Simulation summary

| compound | method | volume [Å³ per atom] | expt. |
|---|---|---|---|
| hexagonal tantalum diboride | PET-OMAD-S (machine-learned potential) | 9.0 | volume 8.93 Å³/atom (diffraction) |